First-principles data

Crystal, Space group, System, measured, Functional, Remark, Result
Ge3Sb2S3Te3, Cm, +0.75% biaxial strain in the (100) plane, -, SevenNet-l3i5 (machine-learned potential), -, "energy relative to the unstrained cell 0.510 meV/atom; mean in-plane stress, positive in tension 0.377 GPa"
InSc3N4, R-3m, +1.5% uniaxial strain parallel to [1-100], -, r2SCAN, -, computed band gap 1.05 eV
Ga2Pt2Y, I4/mmm, same cell size and shape as YPt2Si2, -, AM05, -, density of states within about 0.2 eV of the Fermi level 0.623 states/eV per atom
Ti2NbHfO8, Pm, -, -, PBE, doubtful, density of states within about 0.4 eV of the Fermi level 0.334 states/eV per atom; spin polarisation near the Fermi level 38.31 %
TiZr2HfO8, P-4m2, -, -, r2SCAN, doubtful, hole mass (harmonic mean over directions) 1.562 m_e
InGaN2, P3m1, +4.5% shear strain between [11-20] and [1-100], "In0.5Ga0.5N (alloy, wurtzite, P63mc): band gap 1.75 eV (film, 295 K, optical absorption)", PBEsol, doubtful: the gap is so narrow that the bands may be crossed or inverted, computed band gap 0.06 eV
Cs2BaV4O12, P4/mmm, -, -, r2SCAN, -, magnetic moment 0.00 μB per atom
PdPtFeMn, Pmmm, pressurized to 2.5 GPa, -, PBEsol, -, density of states within about 0.4 eV of the Fermi level 0.818 states/eV per atom; largest spin moment on one atom 3.377 μB